First-principles data

At the r²SCAN+U shifted to the HSE06 gap level, NiO4S (No. 62) shows a static refractive index n(0) of 1.72, a high-frequency dielectric constant of 2.96, a real part of the complex refractive index at 589 nm of 1.74, a birefringence Δn at long wavelengths of 0.030, a refractive-index anisotropy at 589 nm of 0.032 and a V-number of 56. When NiO4S (Cmcm) is measured, the refractive index is 1.723 (powder, at 589 nm, greatest principal value, grain immersion in white light).

At the r2SCAN meta-GGA level, BiIn2Y5 (No. 140) shows an E_form of -0.6 eV atom⁻¹.

At the r2SCAN meta-GGA level, MgZnSn (F-43m) shows a modulus of elasticity in shear of 30.4 GPa, an E of 77.5 GPa, a Poisson's coefficient ν of 0.27, a crystal density of 5.34 g cm⁻³, a hydrostatic bulk modulus of 57.2 GPa and an A^U of 0.21.

According to r2SCAN meta-GGA, Ga2MgRh3 (No. 123) has a ħω_p of 4.89 eV, a Fermi-surface rms average of v_F of 7.86 ×10⁵ m/s, a resistivity–mean free path product (ρλ) of 18.0 ×10⁻¹⁶ Ω m², a ħω_p,min of 4.19 eV, a largest principal value of ω_p of 5.21 eV and a ρλ along the most favorable axis of 16.1 ×10⁻¹⁶ Ω m².

At the r2SCAN meta-GGA level, InSSc2 (No. 160) shows a magnitude of e²qQ/h at the S site of 0.881 MHz and a highest NQR transition frequency for S of 0.441 MHz.

At the r2SCAN meta-GGA level, O2Si (No. 9) shows a stiffness coefficient c11 of 62.9 GPa, a stiffness coefficient c12 of 8.2 GPa, a stiffness coefficient c13 of 17.8 GPa, a stiffness coefficient c22 of 65.0 GPa, a stiffness coefficient c23 of -15.4 GPa and a stiffness coefficient c33 of 65.8 GPa.

According to r2SCAN meta-GGA, Pd3Rh2Ti3 (No. 189) has an average volume per atom of 15 A^3/atom.

According to r2SCAN meta-GGA, AuCa2Zn5 (No. 63) has an E_form of -0.4 eV atom⁻¹.

At the r2SCAN meta-GGA level, Cu7Au3Ga4 (C2/m) shows a spectral reflectance R(λ) at 450 nm of 55 %, a spectral reflectance R(λ) at 550 nm of 61 %, a spectral reflectance R(λ) at 633 nm of 66 % and a spectral reflectance R(λ) at 650 nm of 67 %.

At the r2SCAN meta-GGA level, CoV5 (No. 65) shows a hyperbolic spectral bandwidth Δ(ħω) of 0.00 eV and a mean interband ε″ (800–2500 nm) of 53.

According to r²SCAN+U, Cu2Mn3O24P6Sn (No. 1) has an effective DOS N_v (T = 300 K) of 8.9e+19 per cm³, a VB1–VB2 splitting in the spin channel of the VBM of 0.34 eV and an E_VBM − E_VBM(opposite spin) of 0.94 eV.

At the r²SCAN+rVV10 level, Ba5RhI5 (C2/m) shows an avg. Bader charge (Ba) of 1.25 e, an avg. Bader charge (Rh) of -2.19 e and an avg. Bader charge (I) of -0.81 e.

At the r2SCAN meta-GGA level, AsCa5N5 (No. 57) shows a m*_DOS (electrons) of 0.41 m_e, an electron effective density of states (Nc) at 300 K of 6.7e+18 per cm³, an E_CB2 − E_CB1 of 0.49 eV, a m_h* of 2.9 m_e, a hole density-of-states effective mass of 4.7 m_e and an effective DOS N_v (T = 300 K) of 2.5e+20 per cm³.

At the r2SCAN meta-GGA level, CrLi4O12Po2W (No. 1) shows a zz component of the Cr electric-field-gradient tensor in its principal axis system of 3.45 ×10²¹ V/m², an EFG asymmetry parameter η at the Cr site of 0.36, a magnitude of e²qQ/h at the Cr site of 12.5 MHz, a highest NQR transition frequency for Cr of 6.38 MHz, a zz component of the W electric-field-gradient tensor in its principal axis system of 16.0 ×10²¹ V/m² and an EFG asymmetry parameter η at the W site of 0.24.

According to r2SCAN meta-GGA, Ca4CrN4 (No. 2) has a bulk modulus B of 98 GPa.

According to r2SCAN meta-GGA, ZrPt2Zn3 (P6/mmm) has an ε_2^inter(0.5 eV) of 47, an ε_2^inter(0.75 eV) of 22, an ε_2^inter(1 eV) of 20, an ε_2^inter(1.25 eV) of 22, an ε_2^inter(1.5 eV) of 21 and an ε_2^inter(2 eV) of 15.